First-principles data

When TlSe-type thallium indium diselenide is calculated with AM05, the isotropic shear modulus is 13.0 GPa, the isotropic Young's modulus is 33.1 GPa, the isotropic Poisson's ratio is 0.278, the elastic constant C11 is 38.3 GPa, the elastic constant C12 is 14.8 GPa and the elastic constant C13 is 12.9 GPa. As measured, it has a C11 of 42.11 GPa (single crystal, ultrasonic pulse-echo overlap), a C12 of 12.59 GPa (single crystal, ultrasonic pulse-echo overlap) and a C13 of 8.93 GPa (single crystal, ultrasonic pulse-echo overlap).
When palladium iodate (space group Pbca, no. 61) is calculated with vdW-DF3-opt2, the volume is 14.4 Å³ per atom. In the lab, it shows a volume of 14.76 Å³/atom (293 K, diffraction).
When cubic hafnium(IV) nitride is calculated with HSEsol, the isotropic shear modulus is 152 GPa, the isotropic Young's modulus is 381 GPa, the isotropic Poisson's ratio is 0.253, the elastic constant C11 is 476 GPa, the elastic constant C12 is 147 GPa and the elastic constant C13 is 147 GPa.
When bismuth selenoiodide (space group Pnma, no. 62) (r2SCAN+rVV10 optimized structure) is calculated with QSGW, the computed least direct gap is 2.64 eV. Experiment gives BiSeI (Pnma) a smallest direct gap of 1.39 eV (film, room-temperature photoluminescence peak).
When orthorhombic cesium lead bromide (space group Pnma, no. 62) is calculated with r2SCAN+D4, Reuss's bound, as under hydrostatic pressure, the bulk modulus is 19 GPa. Experimentally, it has a bulk modulus of 15.5 GPa.
When kagome Fe3Sn2 (space group R-3m) is calculated with rev-vdW-DF2, the magnetic moment is 1.22 μB per atom. Measurements on Fe3Sn2 (R-3m) find a net moment of 1.26 μB/atom (roughly, at 5 K, by magnetometry, on a single crystal).
We ran HSE06 hybrid DFT on Zr₅Ge₃ (space group P6₃/mcm, no. 193) and found that its formation energy is -0.92 eV per atom.
When sodalite-type WAl₆Ca₄O₁₆ (space group I-43m, no. 217) is calculated with HSEsol, the computed least direct gap is 5.53 eV.
We ran RPA on CrCl2 (space group Pnnm) (on the r2SCAN+U structure) (remark: from antiferromagnetic bcc Cr and Cl₂ molecules) and found that its formation energy is -1.33 eV per atom. Experimentally, it has a formation enthalpy of -395.4 kJ/mol (orthorhombic, 298 K).
When cubic cesium lead chloride is calculated with revPBE, the computed band gap is 2.47 eV.
When fluorite-type Ga₂Au is calculated with SCAN, the isotropic shear modulus is 24.9 GPa, the isotropic Young's modulus is 68.8 GPa, the isotropic Poisson's ratio is 0.384, the elastic constant C11 is 123 GPa, the elastic constant C12 is 86.5 GPa and the elastic constant C13 is 86.5 GPa.
When monoclinic cupric oxide (space group C2/c, no. 15) is calculated with r2SCAN+D3, the formation energy is -0.74 eV per atom. Experimentally, CuO (C2/c) has a formation enthalpy of -157.3 kJ/mol (tenorite, 298 K).
We ran MS2 on Sr-åkermanite (Sr2MgSi2O7) (space group P-421m) and found that its formation energy is -3.05 eV per atom. Experiment gives it a formation enthalpy of -921.74 kcal/mol (298 K).
We ran AM05 on heptachromium tricarbide (space group Pnma, no. 62) and found that its magnetic moment is 0.00 μB per atom.
When rutile-type iron(II) fluoride is calculated with vdW-DF2, the volume is 12.9 Å³ per atom. Experimentally, it has a volume of 12.17 Å³/atom (diffraction).
When cubic perovskite KMnF3 (space group Pm-3m) is calculated with r2SCAN+rVV10, the spin moment of Mn is 4.18 μB. As measured, it has an ordered moment of 5.1 μB (perovskite, for Mn, neutron diffraction).
When magnetite (iron(II,III) oxide) (space group Fd-3m, no. 227) is calculated with revPBE+D3 (remark: D3 may have made this false), the isotropic shear modulus is 52.7 GPa, the isotropic Young's modulus is 143 GPa, the isotropic Poisson's ratio is 0.360, the elastic constant C11 is 233 GPa, the elastic constant C12 is 140 GPa and the elastic constant C13 is 140 GPa. Measurements on Fe3O4 (Fd-3m) find a shear modulus of 60.3 GPa (magnetite, inverse spinel, single crystal, VRH average from single-crystal constants, GHz ultrasonic interferometry), a Young's modulus of 219 GPa (magnetite), a Poisson's ratio of 0.26 (magnetite, isotropic mean value for mineral), a C11 of 275 GPa (magnetite, spinel, single crystal, 298 K) and a C12 of 106 GPa (magnetite, single crystal, 298 K).
We ran DFT-LDA on rubidium carbonate (space group P2₁/c, no. 14) and found that its lattice constant a is 5.733 Å, its lattice constant b is 9.905 Å, its lattice constant c is 6.983 Å and its cell angle β is 99.65 degrees.
When CaB4O7 (space group P21/c) is calculated with HSE06 hybrid DFT, the computed least direct gap is 7.49 eV.
We ran optB86b-vdW on thio-LISICON Li₄GeS₄ and found that its lattice constant a is 14.047 Å, its lattice constant b is 7.721 Å and its lattice constant c is 6.141 Å. In the lab, it shows a = 14.034, b = 7.755, c = 6.15 Å (diffraction, on the paper's own axes).
We ran HSE06 hybrid DFT on normal spinel magnesium aluminate and found that its formation energy is -3.10 eV per atom. When MgAl2O4 (Fd-3m) is measured, the formation enthalpy is -552.8 kcal/mol (spinel, 298 K).
When tetragonal platinum(II) sulfide is calculated with r2SCAN meta-GGA, the lattice constant a is 3.503 Å and the lattice constant c is 6.121 Å. Experimentally, PtS (P42/mmc) has a = 3.47, c = 6.11 Å (cooperite, 298 K, X-ray diffraction).
We ran optB86b-vdW on AlTa₄C₃ (space group P6₃/mmc, no. 194) and found that its volume is 12.8 Å³ per atom. Experimentally, it has a volume of 12.64 Å³/atom (293 K, diffraction).
We ran HSE06 hybrid DFT on sodium hydride (space group Fm-3m, no. 225) and found that its computed band gap is 4.84 eV.